Calculations on LaTh3N4 (Cmmm) with the RPA on formation and cohesion (on r²SCAN's orbitals) yield a RPA formation energy of -1.50 eV per atom.
Calculations on Sc2SbS (P6_3/mmc) with the RPA on formation and cohesion (on r²SCAN's orbitals) yield a RPA formation energy of -1.52 eV per atom and a RPA cohesive energy of 4.85 eV per atom.
With the RPA on formation and cohesion (on r²SCAN's orbitals), we obtain for SrLaBi (I4/mmm) a RPA formation energy of -0.86 eV per atom.
Calculations on V2AlC MAX phase (P63/mmc) with the RPA on formation and cohesion (on r²SCAN's orbitals) yield a RPA formation energy of -0.54 eV per atom. Measurements on it find a formation enthalpy of -188.3 kJ/mol (298 K, from measured equilibrium temperature).
With the RPA on formation and cohesion (on r²SCAN's orbitals), we obtain for AgTaWO6 (Ima2) a RPA formation energy of -2.12 eV per atom and a RPA cohesive energy of 5.90 eV per atom.
With the RPA on formation and cohesion (on r²SCAN's orbitals), we obtain for TiCrC2 (R-3m) (remark: from hcp Ti) a RPA formation energy of -0.41 eV per atom.
With the RPA on formation and cohesion (on r²SCAN's orbitals), we obtain for CuAgZn2 (Fm-3m) a RPA formation energy of -0.05 eV per atom and a RPA cohesive energy of 2.11 eV per atom.
Calculations on Ta2Cr3Si (P6_3/mmc) with the RPA on formation and cohesion (on r²SCAN's orbitals) yield a RPA formation energy of -0.38 eV per atom and a RPA cohesive energy of 5.63 eV per atom.